Calculated properties

compound; symmetry; system; functional; remark; result; measured
trigonal SnHgHf2B3; P-3m1; -; r2SCAN meta-GGA; -; V/N 15.2 Å³/atom; -
(010)-oriented triclinic Bi2Sr9Te6 surface; P-1; -; r2SCAN+rVV10; may be polar; surface energy 0.70 J/m^2; -
Ni2IrPt2AgAu; Cmmm; -; r2SCAN+rVV10; -; magnetic moment per atom 0.00 μB per atom; -
orthorhombic RhLaO3; -; N(O) defect; r2SCAN, against HSE06's band edges; -; "donor ionization energy 1.35 eV; energy of the defect's acceptor level (E_VBM = 0) 1.56 eV; depth ΔE of the deepest defect level from the closer of Ec and Ev 0.79 eV; E_peak of the acceptor emission 1.20 eV; classical energy barrier to non-radiative capture at the defect 1.01 eV"; -
monoclinic Al4In2AsP5; Cm; -; r2SCAN+rVV10; -; "density ρ 3.52 g/cm³; signed distance to the hull of all other phases (positive above) 17 meV per atom; atomisation energy per atom 4.01 eV atom⁻¹"; -
orthorhombic Co2ZrScSi2; Pmn21; -; r2SCAN meta-GGA; -; "largest local moment 0.98 μ_B; saturation magnetization 0.00 T; Fermi-level spin polarization magnitude 0.00 %; energy advantage of parallel spin alignment over the best alternative arrangement -35 meV per magnetic atom"; -
(001)-oriented triclinic Pt2Ir6B8IBr2 surface; P-1; -; r2SCAN meta-GGA; -; surface energy 0.02 J/m^2; -
Rh3Ge2; P-3m1; -; r2SCAN meta-GGA; -; magnetic moment per atom 0.00 μB per atom; -
tetragonal In13Cd2Pt8LiCs; P4/nmm; -; r2SCAN+rVV10; -; formation enthalpy -0.52 eV atom⁻¹; -
hexagonal ScCl3; P63/mmc; -; r2SCAN+D4; -; V/N 30.1 Å³/atom; ScCl3 (R-3): volume 26.11 Å³/atom (293 K, diffraction)
tetragonal Zn2La2O2Te2Se; I-4m2; -; r2SCAN meta-GGA; -; magnetic moment per atom 0.00 μB per atom; -
2H-CuYO2; -; -; r2SCAN+U; -; "mean surface energy of the equilibrium morphology 1.05 J/m^2; percentage of total facet area from the dominant form in the equilibrium morphology 59 %; flatness of the equilibrium crystal habit 1; Wulff shape elongation 1.56; particle sphericity from the Wulff construction 0.92; formation energy of a 5 nm nanoparticle -2.544 eV atom⁻¹"; -
monoclinic PtBaO3; C2/m; -; HSE06 hybrid DFT; -; calculated smallest valence-to-conduction band separation at the same k-point 3.76 eV; -
K6O(OH)4; P63mc; -; r2SCAN meta-GGA; -; formation enthalpy -1.32 eV atom⁻¹; -
monoclinic TiAl3MgKSi2O12; C2; -; r2SCAN meta-GGA; -; "density ρ 3.02 g/cm³; signed distance to the hull of all other phases (positive above) 23 meV per atom; atomisation energy per atom 6.21 eV atom⁻¹"; -
tetragonal Pt9Nb4Ti4; I4mm; -; GGA-PBEsol; -; formation enthalpy -0.78 eV atom⁻¹; -
Ti2GeN; P63/mmc; -; r2SCAN meta-GGA; -; V/N 12.7 Å³/atom; -
trigonal Th5La7Cs4Ge10Se14; P3m1; -; r2SCAN meta-GGA; -; formation enthalpy -1.49 eV atom⁻¹; -
orthorhombic RhEr3B4; Pmmm; -; r2SCAN meta-GGA; -; "density ρ 9.88 g/cm³; signed distance to the hull of all other phases (positive above) 77 meV per atom; electronic DOS g(EF) 0.26 per eV per atom"; -
hexagonal WSi2P4; P63/mmc; -; r2SCAN meta-GGA; -; "modulus of rigidity (G) 29 GPa; Young's modulus (Y) 71 GPa"; -
tetragonal Ga2InRu; P42/mnm; -; r2SCAN+rVV10; -; magnetic moment per atom 0.00 μB per atom; -
LiB26N26; P-1; -; r2SCAN+D4; -; B0 143 GPa; -
triclinic Cd8Mn7Hf6; P-1; -; r2SCAN meta-GGA; -; "largest local moment 3.33 μ_B; saturation magnetization 0.28 T; Fermi-level spin polarization magnitude 4 %"; -
Be3N2; Pn-3m; no spin; r2SCAN meta-GGA; -; formation enthalpy -0.92 eV atom⁻¹; Be3N2 (α, Ia-3): formation enthalpy -140.9 kcal/mol, or -1.222 eV/atom (298 K)
Ba4SrO5; I4/m; -; r2SCAN meta-GGA; -; formation enthalpy -2.79 eV atom⁻¹; -
Mg6TiO8; Cmcm; (130) surface; r2SCAN meta-GGA; -; surface energy 1.26 J/m^2; -
(110)-oriented cubic PbO surface; Im-3; -; r2SCAN meta-GGA; perhaps lowered by a distortion; surface energy 0.25 J/m^2; -
Lu2Nb3N; P4/nmm; -; r2SCAN meta-GGA; -; formation enthalpy -0.62 eV atom⁻¹; -
tetragonal La2TeS2; I-42d; -; HSE06 hybrid DFT; -; calculated smallest valence-to-conduction band separation at the same k-point 2.02 eV; -
orthorhombic Al2Mg2O5; Pmma; -; HSE06 hybrid DFT; -; calculated bandgap 5.96 eV; -
triclinic La5YO14N2; P-1; -; r2SCAN meta-GGA; -; formation enthalpy -2.67 eV atom⁻¹; -
Hf29TiO32N18; Cm; neutral N vacancy, N-rich; r2SCAN meta-GGA; -; ΔEf 4.38 eV; -